[rev-vdW-DF2] PdPtSe4 (P21/c), +1% biaxial strain in the (001) plane: energy relative to the unstrained cell = 1.529 meV/atom, mean in-plane stress, positive in tension = 1.132 GPa
[DFT-HSE06] ordered In0.5Al0.5N (P3m1), -3% uniaxial strain along [0001]: computed smallest direct gap = 1.928 eV; vs experimental value: In0.5Al0.5N (alloy, wurtzite, P63mc): optical gap 2.56 eV (film, sputtered on sapphire, degenerate n-type 10^20-10^21 cm-3, Burstein-Moss shifted)
[SevenNet-0 (machine-learned potential)] α-GaPO4 (P3121), +1.2% biaxial strain in the (0001) plane: energy relative to the unstrained cell = 0.771 meV/atom, mean in-plane stress, positive in tension = 0.739 GPa
[DFT (LDA)] HfTaCa2O6 (P4/mmm), at 2.5 GPa: density of states within about 0.2 eV of the Fermi level = 0.213 states/eV per atom
[MS2] GaAlAs2 (P3m1), at 1.5 GPa: hole mass (harmonic mean over directions) = 0.204 m_e
[PBE+D3] Ruddlesden-Popper strontium orthostannate (I4/mmm), -1% biaxial strain in the (100) plane: hole mass (harmonic mean over directions) = 1.335 m_e
[MS2] GaNiTi (P-62m): density of states within about 0.2 eV of the Fermi level = 0.513 states/eV per atom
[rev-vdW-DF2] PbGe5C2 (P3m1): formation energy = 0.43 eV/atom
[DFT-r2SCAN] LaIrSi3 (I4mm), -3% biaxial strain in the (001) plane: density of states within about 0.2 eV of the Fermi level = 0.280 states/eV per atom, energy relative to the unstrained cell = 25.13 meV/atom, mean in-plane stress, positive in tension = -7.761 GPa
[DFT-r2SCAN] Zr2N2O (P21/m), started as P-1: formation energy = -2.31 eV/atom
[DFT-r2SCAN] SnVSe4, two-dimensional crystal: work function = 5.73 eV
[DFT-PBEsol] hcp Rh (P63/mmc) (remark: doubtful): volume = 13.5 Å³/atom; vs experimental value: Rh (Fm-3m): volume 13.75 Å³/atom (diffraction)
[DFT-PBEsol] rhombohedral perovskite rubidium germanium iodide: bulk modulus = 16 GPa
[DFT (LDA)] 4H-silicon carbide (P63mc), +1.5% biaxial strain in the (0001) plane: computed band gap = 2.12 eV; vs experimental value: unstrained SiC (4H, P63mc): band gap 3.3 eV (indirect)
[DFT-PBE] ordered GeHf0.5Zr0.5O3 (P4/mmm), on the lattice of Ge2HfTiO6: mean distance to the nearest neighbour = 2.157 Å, mean distance from the Zr site to its 6 nearest neighbours = 2.003 Å
[EAM (force field)] PtCo7Fe2 (P3m1): elastic constant C44 = 56.92 GPa, Poisson's ratio (Hill average) = 0.364, longitudinal speed of sound in a polycrystal = 4.851 km/s, transverse speed of sound in a polycrystal = 2.241 km/s, elastic Debye temperature = 332.5 K
[revPBE] ReMoNb2SeS7, two-dimensional crystal, +3% biaxial strain in its plane (remark: doubtful): work function = 5.37 eV
[DFT-PBE] ordered Hf0.5Zr0.5GeO4 (I-4), +1% biaxial strain in the (100) plane (remark: doubtful): mean electron effective mass = 0.79 m_e
[DFT-PBE] GeSi5C6 (P3m1), -4.5% biaxial strain in the (0001) plane: lowest optical phonon at the zone centre (negative if imaginary) = 114.9 cm⁻¹
[DFT-PBEsol] beta-MoGe2 (I4/mmm), -1% biaxial strain in the (001) plane: lattice constant a = 3.266 Å, lattice constant c = 8.234 Å, density = 9.124 g/cm³, mean distance to the nearest neighbour = 2.667 Å, shortest distance from Mo to its first shell of neighbours = 2.667 Å, longest distance from Mo to its first shell of neighbours = 2.782 Å; vs experimental value: unstrained MoGe2 (β, I4/mmm): a = 3.313, c = 8.195 Å (X-ray diffraction); unstrained MoGe2 (β, MoSi2 type, I4/mmm): density 8.91 g/cm³ (X-ray)
[DFT-PBEsol] Mn3Na2P2Cl2 (C2/c): formation energy = -0.40 eV/atom
[DFT (LDA)] zirconium nitride chloride, two-dimensional crystal, -0.75% uniaxial strain in its plane, at right angles to a shortest lattice vector: ionization energy = 6.92 eV
[DFT-r2SCAN] sodium germanate (Cmc21) (remark: doubtful): hole mass (harmonic mean over directions) = 3.419 m_e
[DFT-PBE] AgMn2Te4 (Fd-3m): computed band gap = 0.00 eV